crystal  space group  case  expt.  theory  result
Al2Ga2SbAs3  R3m  -  -  SevenNet-0+D3(BJ) (machine-learned potential)  bulk modulus 60 GPa
hexagonal trisodium bismuthide  P63/mmc, no. 194  -  Na3Bi (P63/mmc): band gap = 0.3 eV (film, 2 layers, 5 K, scanning tunnelling spectroscopy)  HSE06+D3(BJ)  theoretical band gap 0.2 eV
Ti4GaSn  P-6m2, no. 187  (1+1) SL  -  MACE-MPA-0 (machine-learned potential)  shear modulus (Hill average) 64.65 GPa; Young's modulus (Hill average) 167.2 GPa; highest zone-centre vibration of the computed cell 272.1 cm⁻¹
LaScAl2O6  P4/mmm, no. 123  (1+1) SL  -  PBEsol  hole mass (harmonic mean over directions) 0.816 m_e; shear modulus (Hill average) 127.6 GPa; Young's modulus (Hill average) 318.8 GPa; Poisson's ratio (Hill average) 0.249; longitudinal speed of sound in a polycrystal 8.331 km/s; transverse speed of sound in a polycrystal 4.816 km/s